## BAs (boron monoarsenide) (P-6m2)
rev-vdW-DF2 results
remark: doubtful
lattice constant c: 7.454 Å

## C5SiN8 (I-4)
PET-OMat-S (machine-learned potential) results
formation energy: 0.42 eV per atom

## Ni9Fe2Mn (P4/mmm), (001) biaxial strain, ε = +2.25%
GGA-PBEsol results
net magnetic moment: 1.21 μB per atom

## MgRbCsSe2 (P-4m2)
LDA results
elastic Debye temperature: 171.1 K

## AuCNS (P6_3mc)
LDA results
formation energy: 0.44 eV per atom

## PbZrO3 (P4mm)
GGA-PBE results
formation energy: -2.48 eV per atom

## Co3Al3Nb2 (P-4m2)
MACE-MPA-0 (machine-learned potential) results
volume: 13.8 Å³ per atom

## Ti2SiGeO8 (Immm)
GGA-PBEsol results
volume: 9.5 Å³ per atom

## V6BC3 (Amm2)
r2SCAN+SOC results
density of states within about 0.2 eV of the Fermi level: 0.483 states/eV per atom

## SrTiO3 (R3m), +1.5% biaxial strain in the (11-20) plane
rev-vdW-DF2 results
remark: doubtful: the cells may differ in a second way, such as a distortion that only some of them made, so their differences needn't come from the stated change
theoretical band gap: 1.99 eV
experiment: unstrained SrTiO3 (Pm-3m): band gap 3.1 eV (powder, diffuse reflectance)

## PtSnTe4 (C2/m)
GGA-PBE results
density of states at the Fermi level: 0.423 states/eV per atom

## SnIn3Au2Pd2 (Amm2)
MACE-MPA-0 (machine-learned potential) results
lowest optical phonon at the zone centre (negative if imaginary): 27.15 cm⁻¹

## AlGa5N6 (Cm)
PET-OMat-S (machine-learned potential) results
elastic Debye temperature: 665.9 K

## SiGe (P-6m2), -0.5% biaxial strain in the (10-10) plane
GFN1-xTB (tight binding) results
theoretical smallest direct gap: 1.145 eV

## GeSi11 (Pmm2)
Tersoff (force field) results
shear modulus (Hill average): 52.52 GPa
Young's modulus (Hill average): 133.2 GPa
Poisson's ratio (Hill average): 0.268
Vickers hardness (empirical estimate): 7.931 GPa
longitudinal speed of sound in a polycrystal: 7.972 km/s
transverse speed of sound in a polycrystal: 4.486 km/s

## FeAu2ScO4 (P-3m1)
MACE-MPA-0 (machine-learned potential) results
remark: not the ground state
volume: 13.6 Å³ per atom

## SiO2 (I41/amd)
PBE0@PBE results
theoretical band gap: 8.95 eV
experiment: SiO2 (amorphous, fused silica): band gap 9.0 eV (298 K)

## Y2GaAlN4 (Imma), Imma order with 46% unlike pairs
HSE results
remark: doubtful: it includes the strain energy of another functional's geometry
energy relative to the P2/m order: 6.886 meV/atom

## VRuSi (F-43m)
r²SCAN results
density of states within about 0.2 eV of the Fermi level: 1.458 states/eV per atom
mean Fermi velocity: 2.353 10⁵ m/s

## WC-type vanadium(IV) carbide, (0001) biaxial strain, ε = +1%
LDA results
theoretical band gap: 0.00 eV
experiment: unstrained VC (NaCl type, Fm-3m): band gap 0 eV (a metal, no gap)

## InAlGaB5N8 (Pm), (001) biaxial strain, ε = -0.75%
GGA-PBEsol results
mean electron effective mass: 0.82 electron masses

## Si3C2Ge (I-4m2), -4.5% biaxial strain in the (001) plane
LDA results
volume: 12.4 Å³ per atom

## AlSc2N3 (P-3m1), uniaxial [11-20] strain of +2%, laterally clamped
rVV10 results
energy relative to the unstrained cell: 5.280 meV/atom
uniaxial stress, positive in tension: 7.781 GPa

## FeRu (Cmmm)
WC results
density of states within about 0.2 eV of the Fermi level: 1.329 states/eV per atom
mean Fermi velocity: 3.628 10⁵ m/s
spin polarisation near the Fermi level: 1.80 %
largest spin moment on one atom: 2.639 μB